AM05 predicts that tetragonal MgTiGa2 (P4/mmm) (+1.6% uniaxial strain along [001]) has a D(E) averaged from about 0.2 eV below to about 0.2 eV above EF of 0.372 states/eV per atom, an average Fermi velocity of 5.269 10⁵ m/s, a strain energy Es of 1.855 meV per atom and a uniaxial stress σ (positive in tension) of 2.405 GPa.
HSE12s gives hexagonal LaPd2Al3 (P6/mmm) a calculated bandgap energy of 0.0 eV. As measured, it has a band gap of 0 eV (a metal, no gap).
PBEsol predicts that Nb5TaIr2 (P-4m2) has a lowest optical phonon frequency at Γ (imaginary shown as negative) of 103.5 cm⁻¹, an e-ph resistivity at 300 K (I ∥ ab) of 38.88 μΩ·cm, a phonon resistivity ρph parallel to c at T = 300 K of 39.65 μΩ·cm, a total EPC strength λ of 0.595 and an electronic mean free path ℓ at 300 K of 3.981 nm.
HSE03 gives cubic WPt3 (Pm-3m) a lowest optical phonon frequency at Γ (imaginary shown as negative) of 97.57 cm⁻¹.
r2SCAN gives cubic ordered Hf0.25Ti0.75P (Pm-3m) an E_form of -1.2 eV atom⁻¹.
r2SCAN predicts that orthorhombic MnCo2Pb3 (Cmmm) has a lowest optical phonon frequency at Γ (imaginary shown as negative) of 47.99 cm⁻¹.
r2SCAN+D3(BJ) predicts that 3R-MoSe2 (R3m) (+0.75% uniaxial strain along [11-20]) has a volume per atom of 21 Å^3/atom.
PBEsol predicts that AgTlTe (P4/nmm) (remark: without LO-TO splitting) has a highest phonon wavenumber at q = 0 (without LO–TO splitting) of 112 cm⁻¹.
PET-OMat-S (machine-learned potential) predicts that tetragonal IrPt (I4_1/amd) has a volume per atom of 15 Å^3/atom.
PBEsol gives hexagonal CaTe (P6_3/mmc) a largest normal-mode wavenumber at the simulation cell's Brillouin-zone center of 179.3 cm⁻¹.
r2SCAN+D3(BJ) gives rhombohedral Y2Sc2InN5 (R3m) a hole eff. mass (directional harmonic avg.) of 0.432 mₑ.
SevenNet-l3i5 (machine-learned potential) predicts that tetragonal Ag2ZnZrTe4 (I-4) has a volume per atom of 34 Å^3/atom.